Simulation summary

PbSi₃C₂Ge₂ in No. 35 by rev-vdW-DF2 (remark: doubtful: it includes the strain energy of another functional's geometry) → formation energy per atom 0.45 eV/atom
Ga3BAs4 in P-43m by RPBE → incompressibility 67 GPa
ordered Sn₀.₅Ge₀.₅ in No. 186 by DFT-PBEsol → ΔE relative to P2 -54.97 meV atom⁻¹
Mo3Al in Immm by DFT-PBE → mean atomic volume 15.6 Å³/atom
ordered Cd₀.₅Hg₀.₅Te in No. 166 by DFT-PBEsol → formation energy per atom -0.14 eV/atom
ZrHfO4 in P21/c by DFT-PBEsol → minimum optical phonon frequency ω_min at the Γ point (imaginary modes negative) 85.80 cm⁻¹
ordered In₀.₂₅Ga₀.₇₅P in No. 115 by DFT-PBEsol → lattice constant a 3.916 Å, unit cell dimension c 11.13 Å, crystal density 4.357 g/cm3, avg. NN distance rNN 2.384 Å
HfZrTi₂NbN₅ in No. 44 by DFT-r2SCAN → longest center-to-vertex distance in the Hf coordination polyhedron 2.251 Å
W3Se5Te, sheet by DFT-r2SCAN (remark: doubtful) → EA 3.50 eV
ordered GaTe₀.₅Se₀.₅ in No. 156, P3m1-type order, 10% pairs of dissimilar atoms by HSE06@PBE → theoretical VBM–CBM gap 0.91 eV [experiment: GaTe0.5Se0.5 (alloy, monoclinic, C2/m): band gap 1.8 eV (nanostructure, photoluminescence)]
NbW₂MoS₈ in No. 156 by r2SCAN+rVV10 → density of states N(E) averaged over approximately EF ± 0.4 eV 0.182 states/eV per atom
ordered Cd₀.₇₅Zn₀.₂₅S in No. 156, +1.2% (0001) biaxial strain by DFT (LDA) → mean atomic volume 22.7 Å³/atom
Ca₅Mn₄O₁₂ in No. 189 by PBE+U → mean atomic volume 11.5 Å³/atom
ordered Cd₀.₂Zn₀.₈S in No. 156, +2% (0001) biaxial strain by DFT-r2SCAN → conduction-band effective mass 0.21 m_0
Sr3SiSe in P3m1, at 1 GPa by DFT-PBE → volume change -5.053 %
InGaS3 in C2/m by DFT-PBEsol (remark: doubtful) → hole effective mass (harmonic mean over directions) 0.971 m_0
ordered BaZr₀.₇₅Hf₀.₂₅O₃ in No. 123 by DFT-r2SCAN → mean atomic volume 14.8 Å³/atom
ordered Ga₀.₅Al₀.₅As₀.₅Sb₀.₅ in No. 160, -2% (0001) biaxial strain by DFT-PBE → minimum optical phonon frequency ω_min at the Γ point (imaginary modes negative) 50.53 cm⁻¹
ordered GaP₀.₇₅As₀.₂₅ in No. 121 by PET-OMAD-S (machine-learned potential) → GH 42.91 GPa, Hill Young's modulus EH 107.8 GPa, elastic stiffness c11 112.0 GPa, elastic stiffness c12 54.23 GPa, elastic stiffness c13 54.73 GPa, elastic stiffness c33 111.5 GPa
Pb₂AsNbO₆ in No. 38, in the Pb₂SbNbO₆ lattice by HSE06@PBE → theoretical lowest direct band-gap energy E_dir 3.580 eV
Mo in Im-3m by WC → density of states N(E) averaged over approximately EF ± 0.2 eV 0.631 states/eV per atom, Fermi-surface average of vF 7.805 10⁵ m/s, GH 123.5 GPa, Hill Young's modulus EH 322.1 GPa, elastic stiffness c11 482.0 GPa, elastic stiffness c12 171.5 GPa [experiment: shear modulus 116 GPa (bcc), Young's modulus 324 GPa (bcc, 298 K), C11 455 GPa (single crystal), C12 176 GPa (single crystal, 293 K, ultrasonic)]
V2Ag4GaSi in R-3m by DFT-PBEsol → density of states N(E) averaged over approximately EF ± 0.2 eV 0.951 states/eV per atom, spin polarization near the Fermi level 65.88 %, maximum local spin moment 2.183 μB
ordered In₀.₂₅Ga₀.₂₅Al₀.₅Sb in No. 6 by PBE+D4 → mean atomic volume 30.5 Å³/atom
14H-carborundum, -0.8% [112̄0] uniaxial strain by GFN1-xTB (tight binding) → theoretical VBM–CBM gap 2.12 eV [experiment: unstrained SiC (4H polytype, P63mc): band gap 3.26 eV]